## Hf3Zr2N5 [C2/m], -1% uniaxial strain along [100]
r2SCAN results
electronic DOS in a window of about ±0.2 eV centered on the Fermi energy: 0.311 states/eV per atom
ΔE vs. the undeformed cell: 1.186 meV atom⁻¹
uniaxial stress (tension positive): -3.296 GPa

## Ni$_{6}$InSi$_{6}$ [P6/mmm]
PBE results
V/N: 12.7 Å3/atom

## Cd$_{2}$ZnTe$_{3}$ [Cm], uniaxially strained by +0.5% along [001]
PBE results
V/N: 34.0 Å3/atom

## L12 Fe$_{3}$Ni, (111)-plane biaxial strain: -1.2%
PBEsol results
net magnetic moment μ: 1.43 μB per atom

## NbTi$_{3}$O$_{8}$ [Pmm2], (010)-plane biaxial strain: -2.4%
r2SCAN results
V/N: 17.1 Å3/atom

## ordered In$_{0.5}$Ga$_{0.5}$Bi [P-4m2]
revPBE results
remark: doubtful
electronic DOS in a window of about ±0.2 eV centered on the Fermi energy: 0.098 states/eV per atom

## SnSi$_{2}$Ge$_{3}$ [Imm2], (001)-plane biaxial strain: +1.2%
PBE results
lowest zone-centre optic mode frequency (negative when imaginary): 65.75 cm⁻¹

## α-Zr
SevenNet-0 (machine-learned potential) results
lowest zone-centre optic mode frequency (negative when imaginary): 57.42 cm⁻¹

## Ga$_{8}$Te$_{3}$Se$_{3}$S$_{2}$ [P3m1]
PBE+D3(BJ) results
V/N: 25.9 Å3/atom

## Ga$_{2}$AlSb$_{3}$ [I-4m2]
HSE06@PBE results
calculated lowest direct band-gap energy E$_{dir}$: 1.029 eV

## CuFeOS [P3m1]
CHGNet 0.3.0 (machine-learned potential) results
remark: not the ground state
C44: 3.91 GPa
Poisson's ratio (Hill): 0.469
polycrystalline longitudinal elastic wave velocity v$_{l}$: 4.231 km/s
isotropic aggregate V$_{S}$: 1.017 km/s
Debye temperature (elastic): 139.6 K

## CaF2-type CoSi$_{2}$
r2SCAN+rVV10 results
V/N: 12.5 Å3/atom
observed: volume 12.87 Å³/atom (diffraction)

## B2 MgAg [Pm-3m], at 8 GPa
PBE+D3(BJ) results
electronic DOS in a window of about ±0.2 eV centered on the Fermi energy: 0.261 states/eV per atom
average Fermi velocity: 12.98 10⁵ m/s
isotropically averaged Drude plasma energy: 8.809 eV
mean ρ$_{0}$ × λ over crystal directions: 8.702 10⁻¹⁶ Ω m²

## BaNi$_{2}$PAs [P4mm], uniaxially strained by -0.8% along [110]
PBE results
V/N: 19.4 Å3/atom

## Li2CdZnF6 [R3]
SevenNet-l3i5 (machine-learned potential) results
formation enthalpy: -2.56 eV/atom

## ordered GaAs$_{0.25}$Sb$_{0.75}$ [Amm2], uniaxially strained by +0.5% along [010]
PBE results
cell parameter a: 4.318 Å
b-axis length: 8.679 Å
c-axis lattice parameter: 12.16 Å
ρ$_{calc}$: 5.239 g/cm³
average nearest-neighbor distance ⟨d$_{NN}$⟩: 2.599 Å
minimum distance from As to its nearest neighbors: 2.543 Å

## cubic ZnSe, (001)-plane biaxial strain: -4.5%
PBE+D3(BJ)+SOC results
calculated bandgap: 1.01 eV
observed: unstrained ZnSe (F-43m): band gap 2.67 eV (300 K, direct)

## NiRu [P4/mmm]
PBEsol results
ρ$_{calc}$: 11.13 g/cm³
average nearest-neighbor distance ⟨d$_{NN}$⟩: 2.562 Å
cell parameter a: 2.562 Å
c-axis lattice parameter: 3.631 Å
average nearest-neighbor distance at the 12-coordinate Ru site: 2.564 Å

## AlNbO$_{4}$ [Cmmm], +3% strain along [001], no Poisson relaxation
LDA results
average nearest-neighbor distance ⟨d$_{NN}$⟩: 1.943 Å
minimum distance from Nb to its nearest neighbors: 1.954 Å
longest Nb bond length in the first coordination shell: 1.997 Å

## SnCl4 [P-43m]
rev-vdW-DF2 results
V/N: 30.6 Å3/atom

## Ca$_{2}$CdZnS$_{4}$ [P4/mmm]
SevenNet-l3i5 (machine-learned potential) results
Voigt–Reuss–Hill shear modulus: 32.40 GPa
isotropic Young's modulus in the Voigt–Reuss–Hill (VRH) scheme: 82.86 GPa
C11: 114.4 GPa
C12: 37.83 GPa
C13: 34.05 GPa
C33: 121.0 GPa

## HfZr2NbSi4 [Pmm2]
PBEsol results
V/N: 16.9 Å3/atom

## In$_{3}$GaSbAs$_{3}$ [R3m]
r2SCAN+D3(BJ) results
remark: doubtful: the gap is so narrow that the bands may be crossed or inverted
calculated bandgap: 0.12 eV

## VS$_{2}$ [Pa-3], (001)-plane biaxial strain: +2%
CHGNet 0.3.0 (machine-learned potential) results
V/N: 16.5 Å3/atom